With PET-OMat-S (machine-learned potential), we obtain for Co2Fe7 (P-3m1, #164) a volume of 12 Å³ per atom. Calculations on RuMn5 (Amm2, #38) with r2SCAN yield a volume of 11 Å³ per atom. With SevenNet-l3i5+D3(BJ) (machine-learned potential), we obtain for GaInO3 (Cmc21, #36) ((010) in-plane biaxial strain of -1%) a volume of 13 Å³ per atom. Experiment gives unstrained GaInO3 (P63/mmc) a volume of 11.42 Å³/atom (diffraction). Calculations on Ni5Mn (Cmmm, #65) with PET-OMat-S (machine-learned potential) yield a volume of 11 Å³ per atom. Calculations on In2CuAu2Co (P3m1, #156) with PBEsol yield a volume of 16 Å³ per atom. With MACE-MPA-0+D3(BJ) (machine-learned potential), we obtain for GeCl3 (R-3, #148) a volume of 34 Å³ per atom. With PBEsol, we obtain for ordered Ag2FeSnSe3.5S0.5 (Pm, #6) a volume of 25 Å³ per atom. With rVV10, we obtain for C20H16Br4FeS8Se8 (P-1, #2) ((010) in-plane biaxial strain of -2.4%) (remark: doubtful: the cell isn't fully relaxed) a volume of 15 Å³ per atom. With r2SCAN+rVV10, we obtain for C16Co2F24S8 (P-1, #2) a volume of 14 Å³ per atom. Calculations on Ga4Al3N4P3 (Imm2, #44) (under uniaxial strain of +1.5% in the [010] direction) with r2SCAN+rVV10 yield a volume of 15 Å³ per atom. Calculations on C4H6As10 (P21/c, #14) with r2SCAN+D3(BJ) yield a volume of 17 Å³ per atom. With PBEsol, we obtain for paraelectric barium aluminate a volume of 15 Å³ per atom. Experiment gives BaAl2O4 (P6322) a volume of 14.88 Å³/atom (diffraction).